When c-BN is calculated with PET-OMat-S+D3(BJ) (machine-learned potential), the V/N is 5.9 Å³ per atom. Measurements on it find a volume of 5.91 Å³/atom (diffraction).
We ran rSCAN on half-Heusler HfNiSi and found that its V/N is 15.8 Å³ per atom.
When In3PSb2 (I-4m2) is calculated with PET-MAD-S 1.6 (machine-learned potential), the V/N is 31.6 Å³ per atom.
We ran DFT (PBEsol) on orthorhombic Ta₂WSi₆ (C222) and found that its V/N is 14.0 Å³ per atom.
We ran DFT (PBE) on Ta3NbC4 (Pmm2) (+1% uniaxial strain along [001]) and found that its V/N is 11.7 Å³ per atom.
We ran MACE-MPA-0 (machine-learned potential) on orthorhombic Zn₇SnS₄Se₄ (Cmmm) and found that its V/N is 19.1 Å³ per atom.
When CdHgZnTe3 (P3m1) is calculated with DFT (r2SCAN), the V/N is 33.1 Å³ per atom.
When monoclinic ordered W₀.₂₅Mo₀.₇₅O₃ (Pm) ((001) biaxial strain, ε = +2.4%) is calculated with rVV10, the V/N is 13.1 Å³ per atom.
We ran rev-vdW-DF2 on trigonal Pb₂Ga₂S₅ (P3̄m1) and found that its V/N is 21.9 Å³ per atom.
When trigonal CO₂ (P3₂21) (at 7.5 gigapascals) is calculated with SevenNet-l3i5+D3(BJ) (machine-learned potential), the V/N is 7.2 Å³ per atom. Experiment gives CO2 (Pa-3) at ambient pressure a volume of 14.82 Å³/atom (150 K, diffraction).
We ran PBE+D3(BJ) on Mg2CdPb (F-43m) and found that its V/N is 23.9 Å³ per atom.
When monoclinic GaAl₂B₃N₆ (Cm) ([100] axis strained uniaxially by +3%) is calculated with SevenNet-0+D3(BJ) (machine-learned potential), the V/N is 8.3 Å³ per atom.
We ran DFT (PBE) on orthorhombic CsAu₂Cl₃ (Cmcm) and found that its V/N is 33.4 Å³ per atom.
We ran DFT (PBE) on rhombohedral Pb₂NCl (R3̄m) (at 1 gigapascals) and found that its V/N is 22.8 Å³ per atom.
We ran DFT (r2SCAN) on monoclinic ordered MgSe₀.₂₅Te₀.₇₅ (Pm) and found that its V/N is 31.8 Å³ per atom.
We ran PBE+D3(BJ) on monoclinic AlB₃P₄ (C2/m) and found that its V/N is 15.7 Å³ per atom.